DFT results

CuZn2Te3 in P3m1, at 2 GPa
functional: SevenNet-l3i5 (machine-learned potential)
atomic volume: 27.1 A^3/atom

Sc4Y3N7 in C2/m
functional: PET-OMat-S (machine-learned potential)
lowest q = 0 optical phonon frequency ν_opt (minus sign if imaginary): 132.7 1/cm

CaMg2PBi in P3m1, (11-20) biaxial strain, ε = +3.6%
functional: MACE-MPA-0+D3(BJ) (machine-learned potential)
E_strained − E_unstrained: 14.32 meV/atom
mean biaxial stress (tension positive): 2.411 GPa

HfSi3O8 in C2, -1.6% uniaxial strain parallel to [001]
functional: DFT-PBE
maximum first-shell bond length around hafnium: 1.942 Å
mean transverse normal strain: 0.096 %

Sb in Im-3m
functional: DFT-PBEsol
atomic volume: 25.7 A^3/atom
measured: Sb (R-3m): volume = 30.21 Å³/atom (299 K, diffraction)

TiO2 in P4_2/nmc, P = 2 GPa
functional: GW (G₀W₀@LDA)
calculated bandgap energy: 3.91 eV
measured: TiO2 (anatase, I41/amd) at ambient pressure: band gap = 3.2 eV

GdCuSb2 in P4/nmm, (100) biaxial strain, ε = -1.5%
functional: DFT-PBE
density of states within about 0.2 eV of the Fermi energy: 0.366 states/eV per atom
spin polarisation of the electronic states near the Fermi level: -14.98 %
largest local spin magnetic moment μ_spin: 6.744 μB
E_strained − E_unstrained: 3.756 meV/atom
mean biaxial stress (tension positive): -1.662 GPa

CuGaO2 in P3m1
functional: DFT-PBE
lowest q = 0 optical phonon frequency ν_opt (minus sign if imaginary): 58.25 1/cm

Mg2La in Cmcm
functional: DFT-PBE
formation energy from the elements: -0.04 eV atom⁻¹

SnPtS4 in C2/m, (001) biaxial strain, ε = +3%
functional: PBE+D3(BJ)
cell length a: 12.86 Å
b: 3.723 Å
lattice constant c: 6.216 Å
density: 5.707 g cm⁻³
nearest-neighbor distance averaged over all atoms: 2.433 Å
smallest first-neighbour distance of sulfur: 2.395 Å

Rb2OsBr6 in Fm-3m
functional: HSEsol
largest local spin magnetic moment μ_spin: 1.285 μB

matlockite (PbFCl) in P4/nmm
functional: GW (G₀W₀@PBE)
calculated lowest direct bandgap: 4.778 eV
measured: band gap = 5.2 eV (single crystal, reflection spectroscopy)

CdGeNBi in P3m1
functional: DFT-PBEsol
remark: without LO-TO splitting
top zone-centre optical mode: 579 1/cm

PdPt in P-3m1, in the PdNi lattice
functional: DFT (LDA)
density of states within about 0.2 eV of the Fermi energy: 1.969 states/eV per atom
avg. Fermi velocity vF: 2.739 10⁵ m/s

SnO2 in P6_222
functional: SevenNet-0+D3(BJ) (machine-learned potential)
atomic volume: 23.0 A^3/atom
measured: SnO2 (P42/mnm): volume = 11.92 Å³/atom (diffraction)

In2B5AlN8 in P3m1
functional: DFT (LDA)
calculated bandgap energy: 0.00 eV

tetragonal WSi2 in I4/mmm, (001) biaxial strain, ε = -0.5%
functional: DFT (LDA)
density of states within about 0.2 eV of the Fermi energy: 0.089 states/eV per atom

AuCuSn8 in C222, +1.6% uniaxial strain parallel to [010]
functional: DFT-PBEsol
remark: doubtful
density of states within about 0.2 eV of the Fermi energy: 0.481 states/eV per atom

GaS in R-3m, -2.4% biaxial strain in the (0001) plane
functional: SevenNet-0+D3(BJ) (machine-learned potential)
remark: without LO-TO splitting
top zone-centre optical mode: 355 1/cm
measured: GaS (3R rhombohedral R-3m): highest zone-centre phonon = 362 cm⁻¹ (film, Raman)

SnGePCl, sheet, +0.75% biaxial strain in its plane
functional: DFT-PBEsol
nearest-neighbor distance averaged over all atoms: 2.497 Å
out-of-plane distance between the outermost atoms: 8.249 Å
smallest first-neighbour distance of germanium: 2.433 Å
maximum first-shell bond length around germanium: 2.545 Å

ordered Zr0.5Ti0.5Se2, atomically thin sheet, biaxial strain ε∥ = +0.5%
functional: DFT-PBE
remark: doubtful
density of states within about 0.2 eV of the Fermi energy: 0.154 states/eV per atom

Hf2VRu3Si3 in Amm2
functional: SCAN
net magnetic moment μ: 0.16 μ_B/atom

w-BN in P6_3mc
functional: PBE+D3(BJ)
lowest q = 0 optical phonon frequency ν_opt (minus sign if imaginary): 473.1 1/cm
average electronic part of the relative permittivity: 4.608
measured: BN (phase not stated): electronic permittivity = 4.5 (optical dielectric constant)

BaSr2Ti3O9 in P4/mmm
functional: DFT-HSE06
calculated lowest direct bandgap: 3.518 eV

Nb3ReS4Se4 in P3m1, (0001) biaxial strain, ε = -2%
functional: r²SCAN+D3(BJ)
density of states within about 0.4 eV of the Fermi energy: 0.655 states/eV per atom
E_strained − E_unstrained: 12.54 meV/atom
mean biaxial stress (tension positive): -4.862 GPa

ordered CdSe0.375Te0.625 in Pm, -2.4% uniaxial strain parallel to [010]
functional: DFT-r2SCAN
maximum first-shell bond length around tellurium: 2.845 Å
mean transverse normal strain: 0.816 %

GeSiN2O in Cc
functional: DFT-PBEsol
remark: doubtful: it includes the strain energy of another functional's geometry
formation energy from the elements: -1.14 eV atom⁻¹

Cs2SnCdCl6 in P4/mmm, P = 8 GPa
functional: PET-MAD-S 1.6 (machine-learned potential)
atomic volume: 26.3 A^3/atom

WNbSe4 in P-6m2
functional: DFT (LDA)
remark: doubtful: it includes the strain energy of another functional's geometry
formation energy from the elements: -0.74 eV atom⁻¹

Y3Si6N11 in P4bm, P = 9 GPa
functional: DFT-r2SCAN
atomic volume: 11.2 A^3/atom

Ba2ZrPbO6 in P4/mmm
functional: DFT (LDA)
Voigt–Reuss–Hill shear modulus: 86.50 GPa
Young's modulus (Voigt–Reuss–Hill average): 218.7 GPa
elastic stiffness constant C11: 267.3 GPa
elastic stiffness constant C12: 114.2 GPa
elastic stiffness constant C13: 82.54 GPa

Sb3InO4Te2 in Amm2, P = 8 GPa
functional: DFT-PBEsol
atomic volume: 16.5 A^3/atom